When antifluorite Mg2Sn (space group Fm-3m) is calculated with BEEF-vdW, the formation energy is -0.2 eV per atom. In experiments on it, the formation enthalpy is -76.57 kJ/mol.

When tin tetrafluoride (space group I4/mmm) is calculated with rev-vdW-DF2, the formation energy is -2.4 eV per atom. In experiments on SnF4 (I4/mmm), the formation enthalpy is -1188 kJ/mol (298.15 K).

We ran RPBE on Zn3In2S6 (space group P3m1) and found that its formation energy is -0.6 eV per atom.

We ran r2SCAN+rVV10 on mullite-type BiMn2O5 and found that its formation energy is -1.9 eV per atom.

We ran BEEF-vdW, with its ensemble's spread on Sc5Pb3 (space group P63/mcm) and found that its formation energy is -0.4 eV per atom. Measurements on it find a formation enthalpy of -490 kJ/mol (give or take 0.03, by direct synthesis calorimetry).

When β-MnS (space group F-43m) is calculated with PBE+D3 (remark: D3 may have made this false), the formation energy is -0.7 eV per atom. Measurements on MnS (F-43m) find a formation enthalpy of -47.6 kcal/mol (β, sphalerite, 298 K).

When Na2In2GeSe6 (space group Cc) is calculated with DFT-r2SCAN, the formation energy is -0.8 eV per atom.

We ran vdW-DF2 on rock-salt silver monofluoride (space group Fm-3m) and found that its formation energy is -1.3 eV per atom. In the lab, it shows a formation enthalpy of -1.05 eV/atom (NaCl type, 298 K).

We ran DFT-r2SCAN on NaAlGe (space group P4/nmm) and found that its formation energy is -0.3 eV per atom.

We ran DFT-PBEsol on θ-Fe4Al13 and found that its formation energy is -0.3 eV per atom.

When Cs2TlAgBr6 (space group Fm-3m) is calculated with DFT-r2SCAN, the formation energy is -1.2 eV per atom.

We ran DFT-PBE on VAu2 (space group Cmcm) and found that its formation energy is 0.0 eV per atom.

When YIG (YIG) is calculated with BEEF-vdW, the formation energy is -2.2 eV per atom. When Y3Fe5O12 (Ia-3d) is measured, the formation enthalpy is -4980 kJ/mol (cubic garnet, powder, 298 K, oxide melt drop solution calorimetry).

We ran r2SCAN0 on orthorhombic dicobalt silicide and found that its formation energy is -0.2 eV per atom. Experimentally, it has a formation enthalpy of -27.6 kcal/mol (298 K, listed as formation energy).

We ran DFT-PBEsol on beta-thorium disilicide and found that its formation energy is -0.7 eV per atom. When ThSi2 (P6/mmm) is measured, the formation enthalpy is -174.1 kJ/mol, or -0.6015 eV/atom (hexagonal, 298 K).

When barium manganese arsenide (space group I4/mmm) is calculated with DFT-PBEsol, the formation energy is -0.6 eV per atom.

We ran DFT-r2SCAN on β-strontium cyanamide and found that its formation energy is -1.0 eV per atom. In the lab, SrCN2 (phase not stated) shows a formation enthalpy of -72.5 kcal/mol (298 K).

When zinc-blende boron nitride is calculated with HSEsol, the formation energy is -1.4 eV per atom. Measurements on it find a formation enthalpy of -266.9 kJ/mol, or -1.383 eV/atom (powder, 298.15 K, fluorine bomb calorimetry).

When HfAg (space group P4/nmm) is calculated with BEEF-vdW, with its ensemble's spread, the formation energy is -0.1 eV per atom.

We ran HSEsol on NaSb (space group P21/c) and found that its formation energy is -0.4 eV per atom. In the lab, it shows a formation enthalpy of -66.11 kJ/mol (selected value of Hultgren et al.).

We ran DFT-PBEsol on Mg3Al2Si3O12 (space group Ia-3d) and found that its formation energy is -2.9 eV per atom. Experiment gives it a formation enthalpy of -6282.1 kJ/mol (pyrope, 298 K).

We ran r2SCAN0 on potassium hexaboride (space group Pm-3m) and found that its formation energy is 0.0 eV per atom.

We ran LAK on EuOs4Sb12 (space group Im-3) and found that its formation energy is -0.1 eV per atom.

When A15 Cr3Ir is calculated with r2SCANh, the formation energy is 0.1 eV per atom.